DFT results

formula & space group & system & method & volume per atom [A^3/atom] & experiment \\
\hline
LaYGaSn & Amm2 & - & LDA & 26.4 & - \\
GdPd2In & Fm-3m & -1% biaxial strain in the (001) plane & optB88-vdW+U & 19.9 & unstrained GdPd2In (Fm-3m): volume 19.27 Å³/atom (diffraction) \\
In$_{2}$B$_{2}$N$_{2}$SbAs & Cm & - & r2SCAN+SOC & 16.1 & - \\
BeO & P42/mnm & at 5 GPa & PBEsol & 7.0 & BeO (P42/mnm) at ambient pressure: volume 6.97 Å³/atom (diffraction) \\
ZrAu2Al & Fm-3m & - & PET-MAD-S 1.6 (machine-learned potential) & 18.2 & - \\
Ti2MoNbRu4 & P4/mmm & - & r²SCAN & 14.9 & - \\
AgBC4N4 & P-43m & -1% uniaxial strain along [001] & PBEsol & 18.4 & - \\
Pt$_{2}$Au$_{3}$ & R$\bar{3}$m & -2% (0001) biaxial strain & PBEsol & 15.8 & - \\
YTi$_{2}$TaO$_{8}$ & I$\bar{4}$m2 & - & MACE-MPA-0 (machine-learned potential) & 12.7 & - \\
Ti3VSi4 & Pmmm & - & r2SCAN+D3(BJ) & 13.7 & - \\
TaV$_{2}$MoP$_{4}$ & Pmm2 & - & r2SCAN+D3(BJ)-ATM & 14.1 & - \\
Ti$_{3}$MoWAl & I4/mmm & - & HSE06 & 16.0 & - \\
WSb$_{2}$ & I4/mcm & - & HSE06 & 20.5 & - \\
NiSnO$_{3}$ & R$\bar{3}$ & uniaxial [11$\bar{2}$0] strain of -0.75% & r²SCAN & 11.1 & - \\
Mg$_{2}$NbAg$_{3}$ & P4/mmm & - & HSE06 & 17.9 & - \\
CoNi$_{2}$Cu$_{3}$Zn$_{3}$Al$_{3}$ & Cmm2 & - & HSE06 & 12.4 & - \\
HgZn$_{2}$S$_{3}$ & Imm2 & - & PET-OMAD-S+D3(BJ) (machine-learned potential) & 20.4 & - \\
PdPtGe & P6$_{3}$mc & - & r²SCAN & 16.0 & - \\
Al$_{2}$NP & R3m & P = 10 GPa & revTPSS & 13.9 & - \\
Rb$_{3}$KI$_{4}$ & Cmmm & -3% (001) biaxial strain & MACE-MPA-0 (machine-learned potential) & 48.7 & - \\
TaRh$_{2}$Ga & P4/mmm & - & SOGGA & 14.3 & - \\
Na$_{2}$CdTe$_{2}$ & P3m1 & - & MS2 & 30.3 & - \\
powellite (CaMoO$_{4}$) & - & - & PET-MAD-S 1.6 (machine-learned potential) & 13.0 & volume 12.98 Å³/atom (diffraction) \\
LaZnSi & P-6m2 & - & HSE06 & 22.7 & - \\